According to MACE-MPA-0 (machine-learned potential), tetragonal GeSc2Se2Te2 (space group I-4m2, No. 119) (at 4 GPa) has an atomic volume of 25.0 Å³ per atom. At the DFT (PBE) level, L10 PdZn (space group P4/mmm, No. 123) ([100] axis strained uniaxially by +2%) shows an atomic volume of 14.5 Å³ per atom. In experiments on unstrained PdZn (P4/mmm), the volume is 14.06 Å³/atom (diffraction).